Simulation summary

Formula, Symmetry, System, Functional, Remark, Result, observed
ordered ZnSe0.5Te0.5, P3m1, "I incorporated on the Se sublattice (site 2 of 3), on 1 of 9 sublattice sites", LDA, -, substitution energy 1.2 eV, -
Cs2PbGeI6, Pmc21, -, LDA, -, calculated band gap 2.0 eV, -
In4Al4P4SbAs3, Cm, -, PBEsol, -, formation energy -0.3 eV/atom, -
Ga2AlAs3, P21, "neutral Al-on-As antisite defect (next to 1 Al and 3 Ga), 24-atom cell, chemical potentials of the pure elements", PBEsol, -, formation energy 2.6 eV, -
MgAg, R-3m, "neutral C interstitial, Mg-rich limit, 32-atom supercell", PBE, doubtful: it includes the strain energy of another functional's geometry, formation energy 2.6 eV, -
Si2GeN4, P21/m, "(010) surface, 7.4 Å film", LDA, doubtful: it includes the strain energy of another functional's geometry, surface energy per unit area 2.9 J m⁻², -
W2MoSi6(001), C222, t_film = 19.8 Å, PBE, doubtful: it includes the strain energy of another functional's geometry, surface energy per unit area 2.0 J m⁻², -
CoSBr, Pmmn, "two-dimensional crystal, layer count 1", rVV10, -, mean nearest-neighbour distance 2.318 Å; thickness d from the bottommost to the topmost atom 5.492 Å; lattice constant a 3.425 Å; unit-cell parameter b 4.453 Å, -
MgV2O6, Amm2, -, PBEsol, -, lattice constant a 5.130 Å; unit-cell parameter b 5.423 Å; c 9.623 Å; ρ 2.757 g cm⁻³; mean nearest-neighbour distance 1.755 Å; average nearest-neighbor distance for vanadium atoms 1.614 Å, -
TiCrC2, R-3m, "Mo substituting for Cr, 1 in 7", r2SCAN, -, DOS within ~0.4 eV of EF 0.480 states/eV per atom, -
Ba2CuScO4, P4/mmm, "neutral Cu vacancy, 32-atom cell", PBEsol, -, mean outward NN displacement Δr around the defect 0.160 Å; largest host-atom relaxation distance 0.160 Å, -
Cd4Hg2SSe5, Cm, "neutral S interstitial, 36-atom cell, from the pure elements", PW91, doubtful: it includes the strain energy of another functional's geometry, formation energy 1.5 eV, -
Cs2PdI6, Fm-3m, "neutral Cs vacancy, 36-atom cell", PBEsol, -, mean outward NN displacement Δr around the defect -0.018 Å; largest host-atom relaxation distance 0.018 Å, -
Cd3HgSeTe3, R3m, "Cl substituting for Se, 1 in 4", LDA, doubtful, substitution energy 0.0 eV, -
wurtzite CdTe(10-10), P63mc, t_film = 11.9 Å, PW91, -, calculated direct band gap 1.241 eV, "CdTe (P63mc): band gap 1.47 eV (film, UV-Vis absorption)"
HfTiGeSi3, C2, -, LDA, -, calculated band gap 0.0 eV, -